Calculations on R8 Ge (space group R-3) (+3% biaxial strain in the (0001) plane, other dimensions held) with PET-OMAD-S (machine-learned potential) yield an E(ε) − E(0) of 15.63 meV/atom and a half-trace of the in-plane stress tensor (compression negative) of 3.815 GPa.

Calculations on tetragonal La4FeRu3Si4 (space group I-42m) with SevenNet-l3i5 (machine-learned potential) yield a bulk modulus B0 of 66 GPa.

With PBE+D3, we obtain for trigonal SnSi5C6 (space group P3m1) (under biaxial strain of -1.2% in the (0001) plane) a CBM effective mass of 0.49 mₑ.

Calculations on monoclinic CsTiV2O7 (space group P2/c) with PBE+U yield a formation enthalpy of -2.6 eV atom⁻¹.

Calculations on tetragonal Tl5GaBi6 (space group I4/mmm) with DFT (PBEsol) yield a cell volume per atom of 29 Å3/atom.

With DFT (PBE), we obtain for rhombohedral YSc2In2N5 (space group R3m) ([1-100] axis strained by +1.5%, remaining dimensions unchanged) an E(ε) − E(0) of 2.588 meV/atom and a stress along the uniaxial loading direction (positive for tension) of 4.710 GPa.

In the lab, Rb2SnCl6 (Fm-3m) shows a highest zone-centre phonon of 318 cm⁻¹ (at room temperature, by Raman spectroscopy, on small crystals). Calculations on vacancy-ordered double perovskite Rb2SnCl6 (under uniaxial strain of -3% in the [110] direction) with DFT (r2SCAN) (remark: without LO-TO splitting) yield a highest optical phonon frequency at Γ of 313 cm^-1.

With MACE-MPA-0+D3(BJ) (machine-learned potential), we obtain for BaTiO2S (space group P4/mmm) (remark: without LO-TO splitting) a highest optical phonon frequency at Γ of 359 cm^-1.

Calculations on a sheet of WMo2S6 (strained +3.6% along both in-plane axes) with PET-OMAD-S (machine-learned potential) yield an E(ε) − E(0) of 36.96 meV/atom and a mean normal membrane stress (tension positive) of 5.393 N/m.

With DFT (PBEsol), we obtain for orthorhombic YHfC4 (space group Pmmm) (under biaxial strain of +0.5% in the (001) plane) a distance from yttrium to the furthest atom in its first coordination sphere of 2.922 angstrom and an εzz (z normal to the (001) plane) of -0.142 %.

Calculations on Ca4HfN4 (space group P-1) (+2% biaxial strain in the (100) plane) with DFT (PBEsol) yield a CBM effective mass of 0.38 mₑ.

With RPBE, we obtain for orthorhombic CrMoN2 (space group Pmm2) a cell volume per atom of 9 Å3/atom.